WMoSe4 (R3m), on the lattice of WMoS4
functional: rVV10
computed smallest direct gap: 1.508 eV
measured: unstrained WMoSe4 (alloy, P63/mmc): smallest direct gap = 1.56 eV (optical absorption at room temperature)

pyrite-type F₂Mg
functional: LDA
total energy with respect to the rutile-type structure: 40.80 meV per atom

Fe₃Rh₂ (I4/mmm, #139)
functional: PBEsol
magnetic moment: 2.1 Bohr magnetons per atom
measured: Fe0.6Rh0.4 (alloy): saturation moment per atom = 2.26 μB (0 K)

SnVZr (I4/mmm, #139)
functional: PBEsol
B0: 134 GPa